Calculated properties

At the DFT (r2SCAN) level, ZrPt2Cu (Pmmn) shows a calculated band gap of 0.0 eV.
At the G0W0 with spin-orbit coupling level, Al6Ge5 (R-3c) shows a calculated band gap of 0.8 eV.
At the hybrid DFT (HSE06) level, Ba4GaSbO8 (Cmmm) shows a calculated band gap of 4.3 eV.
At the DFT (r2SCAN) level, PtTe5 (P2/m) shows a calculated band gap of 0.0 eV.
At the r2SCAN+rVV10 level, half-Heusler YPdSb (F-43m) shows a calculated band gap of 0.3 eV.
According to hybrid DFT (HSE06), Na2ZrTeO6 (R-3) has a calculated band gap of 4.7 eV.
At the r2SCAN+U level, V3S4 (C2/m) shows a calculated band gap of 0.0 eV.
At the an optimally tuned hybrid level, MgAl10O16 (R3m) shows a calculated band gap of 8.4 eV.
At the DFT (r2SCAN) level, Co2Sn3Se3 (R-3) shows a calculated band gap of 0.7 eV.
At the hybrid DFT (HSE06) level, Al2Se3 (Cc) shows a calculated band gap of 3.0 eV. Experimentally, it has a band gap of 3.1 eV (α, monoclinic).
At the DFT (r2SCAN) level, FeTi3S6 (P-31c) shows a calculated band gap of 0.0 eV.
At the DFT (r2SCAN) level, NaPtPb2 (Cmcm) shows a calculated band gap of 0.0 eV.
At the hybrid DFT (HSE06) level, BaZr(BO3)2 (R-3c) shows a calculated band gap of 6.0 eV.
At the hybrid DFT (HSE06) level, Ag2MgGeS4 (P-42m) shows a calculated band gap of 1.7 eV.
At the revTPSS level, NbMnSi (P-62m) shows a calculated band gap of 0.0 eV.
At the G0W0 with spin-orbit coupling level, chalcopyrite LiGaTe2 (I-42d) shows a calculated band gap of 2.7 eV. As measured, LiGaTe2 (I-42d) has a band gap of 2.41 eV.